Simulation summary

| formula | symmetry | case | method | remark | result | observed |
|---|---|---|---|---|---|---|
| Sc2ZnS4 | Fd-3m, #227 | - | vdW-DF-cx | - | average volume per atom 20.2 A^3/atom | - |
| K2CeP2O8 | I41/amd, #141 | - | PBE0 | - | computed electronic band gap 4.05 eV | K2CeP2O8 (P21/c): band gap 2.46 eV (optical absorption) |
| L12 Pt3Co | - | - | AM05 | - | aggregate shear modulus 111 GPa; polycrystalline Young's modulus E 291 GPa; ν (polycrystalline) 0.309; elastic stiffness coefficient c11 361 GPa; elastic stiffness coefficient c12 200 GPa; elastic stiffness coefficient c13 200 GPa | C11 297 GPa (L12 ordered (Cu3Au type), single crystal, 300 K, inelastic neutron scattering) |
| Rb2In2Te6O16 | P-1, #2 | with r2SCAN cell and atomic positions | QSGW with the vertex | - | computed smallest direct band-gap energy Eg,dir 5.87 eV | - |
| H-phase AlTi2C | - | - | revPBE+D3 | - | bulk modulus B0 155 GPa | bulk modulus 144 GPa (polycrystal, ultrasonic speeds of sound) |
| Th2Se5 | Pbcn | - | vdW-DF2 | - | average volume per atom 27.3 A^3/atom | volume 24.07 Å³/atom (diffraction) |
| Ni12LaB6 | Cmc21, #36 | - | r2SCAN | - | lattice parameter a 9.541 Å; b-axis lattice constant 7.353 Å; c 11.003 Å | a = 9.598, b = 7.414, c = 11.075 Å (diffraction, on the paper's own axes) |
| rock-salt LaSb | Fm-3m | - | HSE06 | - | lattice parameter a 6.533 Å | a = 6.488 Å (NaCl type) |
| TaGa3Ca3Si2O14 | P321, #150 | - | PBEsol | - | formation enthalpy -2.72 eV/atom | - |
| gamma-CuBr | F-43m, #216 | - | AM05 | - | zone-centre transverse optical phonon frequency 135 1/cm | zone-centre TO phonon 125 cm⁻¹ (zincblende) |
| FeTe2O5Br | P21/c, #14 | - | LDA | it relaxed far from the starting structure | computed smallest direct band-gap energy Eg,dir 0.50 eV | - |
| In3Lu5 | P63/mcm, #193 | - | B3LYP | - | lattice parameter a 8.905 Å; c 6.518 Å | - |
| B2 PtSc | Pm-3m, #221 | - | r2SCAN+D4 | - | lattice parameter a 3.275 Å | a = 3.268 Å (CsCl type) |
| alpha-CaB4O7 | - | - | r2SCAN | - | energy of cohesion 6.70 eV/atom | - |
| CdI2-type CoBr2 | - | - | optB86b-vdW | - | bulk modulus B0 25 GPa | bulk modulus 24.9 GPa |
| Ni3Nb | Pmmn, #59 | - | RPBE | - | formation enthalpy -0.30 eV/atom | formation enthalpy -130 kJ/mol, or -0.33 eV per atom (give or take 0.049, by calorimetry) |
| anatase TiO2 | I41/amd | - | PBE+D3 | - | NAC-corrected ω_max at Γ 837 1/cm | - |
| orthorhombic PbCsBr3 | Pnma, #62 | - | vdW-DF-cx | - | lattice parameter a 8.425 Å; b-axis lattice constant 11.735 Å; c 7.941 Å | a = 8.255, b = 11.759, c = 8.207 Å (diffraction, on the paper's own axes) |
| YAB (YAl3B4O12) | R32, #155 | - | HSEsol | - | computed electronic band gap 7.36 eV | optical gap 7.29 eV (vacuum-ultraviolet transmission cutoff) |
| 2H-MoSe2 | - | - | PBE, Reuss's bound, as under hydrostatic pressure | - | bulk modulus B0 2 GPa | bulk modulus 45.7 GPa |
| alpha-Mn3O4 | - | - | vdW-DF2 | - | spin moment of manganese 3.79 μB | ordered moment 4.2 μB (give or take 0.1, for Mn²⁺ on the tetrahedral site, the largest, at 10 K, by neutron diffraction, on a powder of the natural mineral) |
| Hg3Se2Br2 | C2/m, #12 | - | PBE | - | average volume per atom 32.1 A^3/atom | volume 28.79 Å³/atom (diffraction) |
| ulexite (NaCaB5O6(OH)6·5H2O) | - | - | rVV10 | - | bulk modulus B0 44 GPa | - |
| C40 NbSi2 | - | - | r2SCAN+D3 | - | magnetization M 0.00 Bohr magnetons per atom | - |